First-principles data

Compound; Symmetry; Case; Functional; Remark; Result; lab value
ordered NbWS0.5Se3.5; P3m1, trigonal; W_Nb⁰ defect (site 1 of 2), 48-atom cell, μi = μi(pure element); PBE; doubtful: it includes the strain energy of another functional's geometry; defect formation energy 0.7 eV; -
VAl; P4/mmm; (110) surface, 3.8 Å film; PBE; -; "mean distance to the nearest neighbour 2.598 Å; distance between the film's outermost nuclei 2.009 Å; shortest distance between two atoms 2.488 Å"; -
ordered Ta0.75Nb0.25S2; -; sheet; PBEsol; -; work function 6.0 eV; -
ordered MgCd0.5Zn0.5TeO; Pm, monoclinic; -; PBEsol; -; energy of formation -1.2 eV/atom; -
body-centered cubic molybdenum; -; (001) facet, thickness t = 7.9 Å; PBEsol; -; work function 4.0 eV; work function 4.5 eV (single crystal, (001) face, thermionic emission)
NbWC; P4/nmm; Ta substituting for Nb, 1 in 8; MACE-MPA-0 (machine-learned potential); -; substitution energy -0.2 eV; -
Al2B2N3P; Cm, monoclinic; -; PET-MAD-S 1.6 (machine-learned potential); without LO-TO splitting; top optical phonon 1122 cm-1; -
trigonal tellurium; -; -; PBE; -; calculated smallest direct gap 0.178 eV; band gap 0.33 eV
As2BeSn; R3m, rhombohedral; (11-20) facet, thickness t = 4.0 Å; LDA; -; ionization energy 5.4 eV; -
La2O6TiZn; R-3, rhombohedral; V_O⁰ defect, 30-site supercell; PBE; -; "mean outward shift of the defect site's first shell of neighbours -0.175 Å; largest shift of a host atom 0.652 Å"; -
AsBrNa4; I4/mmm, tetragonal; Te_Br defect, substituted fraction x = 1/4; PBE; -; "lattice constant a 6.853 Å; lattice constant c 7.674 Å; mean distance from the doped site to its 8 nearest neighbours 3.092 Å; change in volume per atom 2.726 %"; -
yttrium niobate; P2/c, monoclinic; (001) facet, thickness t = 5.3 Å; r2SCAN; -; "mean distance to the nearest neighbour 1.924 Å; distance between the film's outermost nuclei 4.554 Å; shortest distance between two atoms 1.833 Å"; -
arsenic selenide; P21/c, monoclinic; sheet, N = 2 layers; PBE+D3(BJ); -; electron affinity 4.0 eV; -
In4Te2SeS; Cm; sheet, 2 layers; PBEsol+D3; doubtful; electron affinity 4.4 eV; -
ordered Sc0.5In0.5N; P4/mmm, tetragonal; (110) facet, thickness t = 4.5 Å; LDA; -; electron affinity 4.0 eV; -
wurtzite MgO; P63mc; neutral Cu interstitial, 48-atom cell; r2SCAN; -; largest shift of a host atom 1.039 Å; -
CoFe2Ni; P4/mmm, tetragonal; (110) facet, thickness t = 4.1 Å; PBE; -; surface energy 1.9 J/m2; -
AlB2-type lutetium diboride; -; -; rev-vdW-DF2; -; energy of formation -0.8 eV/atom; -
ordered Sn0.125Si0.375Ge0.5; C2, monoclinic; Ga_Si defect (site 3 of 3), substituted fraction x = 1/12; PBEsol; -; "lattice constant a 8.009 Å; lattice constant b 22.86 Å; lattice constant c 5.665 Å; mean distance from the doped site to its 4 nearest neighbours 2.441 Å; change in volume per atom 0.497 %"; -
tetragonal rutile tin dioxide; -; (110) facet, thickness t = 6.8 Å; MACE-MPA-0+D3(BJ) (machine-learned potential); -; surface energy 1.3 J/m2; -
w-aluminum nitride; -; (10-10) facet, thickness t = 10.8 Å; RPBE; -; electron affinity 2.8 eV; AlN (P63mc): electron affinity 1.9 eV
IrCuAl2; Cmme; (110) surface, 4.3 Å film; PBE+rVV10L; -; density of states within about 0.2 eV of the Fermi level 0.588 states/eV per atom; -
cubic titanium disulfide; -; -; PBE; -; volume 20 Å³/atom; TiS2 (C2/m): volume 39.12 Å³/atom (diffraction)
CoB; Pnma; -; PBE; doubtful; density of states within about 0.2 eV of the Fermi level 0.209 states/eV per atom; -